Simulation summary

At the PET-OMat-S (machine-learned potential) level, NbFeSb [F-43m] shows a volume of 17.7 Å³/atom.
According to RPBE, FeAl [Pm-3m] (uniaxial [001] strain of +1%) has a volume of 12.3 Å³/atom. Experimentally, unstrained FeAl (Pm-3m) has a volume of 12.32 Å³/atom (diffraction).